Computed values

VTa3 (P4/mmm) | BLYP | volume: 18 Å³/atom
CaN₂Cl₂ (C2/m), +1.6% biaxial strain in the (001) plane | DD-r²SCANH | calculated band-gap energy: 10.0 eV
Cs2SnCd2Te4 (C2/m) | HSE06 hybrid DFT | calculated smallest valence-to-conduction band gap at the same k-point: 1.822 eV | directional harmonic mean hole mass ⟨1/mh*⟩⁻¹: 0.794 m_e | G_VRH: 11.28 GPa | modulus of elasticity (Hill average): 28.33 GPa | VRH Poisson's ratio: 0.256 | longitudinal sound velocity vl (polycrystalline): 2.547 km/s
In₂Ga₂PSb₃ (P3m1), -0.8% uniaxial strain along [0001] | HSE06 hybrid DFT | calculated band-gap energy: 0.0 eV
Ga₇P₅As₂ (R3m) | GGA-PBEsol | directional harmonic mean hole mass ⟨1/mh*⟩⁻¹: 0.204 m_e | G_VRH: 50.02 GPa | modulus of elasticity (Hill average): 124.2 GPa | elastic stiffness coefficient c11: 155.3 GPa | elastic stiffness coefficient c12: 47.17 GPa
BaAuInGe2 (I4mm) | HSE06 hybrid DFT | volume: 25 Å³/atom
Mn2B (I4/mcm) | DFT-LDA | volume: 8 Å³/atom; vs measured: volume = 9.29 Å³/atom (diffraction)
HfTiSi (P4/nmm) | r2SCAN meta-GGA | min. optical phonon freq. at Γ (imag. as negative): 109.4 cm⁻¹
Ti₄AuZn (P4/mmm) | DFT-LDA | density of states N(E) averaged over approximately EF ± 0.2 eV: 0.734 states/eV per atom
Ti₂WAl₅ (Pmm2) | r²SCAN+rVV10 | density of states N(E) averaged over approximately EF ± 0.2 eV: 0.520 states/eV per atom
KRb₂TlCl₆ (R-3) | SG4 | average electron effective mass: 0.86 m_e
Mg2Cd2HgTe5 (Imm2), -0.8% biaxial strain in the (100) plane | ωB97X (remark: doubtful: the k-mesh, or the interpolation on it, may be too coarse) | calculated smallest valence-to-conduction band gap at the same k-point: 6.150 eV
MgIn2SnAs4 (I-42m), at 2 GPa | SCAN+rVV10 | calculated smallest valence-to-conduction band gap at the same k-point: 0.623 eV
TaNbW₂ (Imm2) | MACE-MPA-0 (machine-learned potential) | G_VRH: 94.10 GPa | modulus of elasticity (Hill average): 253.9 GPa | VRH Poisson's ratio: 0.349 | longitudinal sound velocity vl (polycrystalline): 5.097 km/s | transverse acoustic velocity vT in polycrystalline form: 2.453 km/s | Debye temperature (elastic): 319.1 K
Mg₂Al₂S₃Te₂ (P-3m1), -2.4% biaxial strain in the (0001) plane | HSE06+D3 | min. optical phonon freq. at Γ (imag. as negative): 30.01 cm⁻¹
BeO (F-43m), +1% biaxial strain in the (110) plane | SevenNet-0 (machine-learned potential) | E(ε) − E(0): 2.123 meV atom⁻¹ | avg. in-plane stress (+ = tension): 4.722 GPa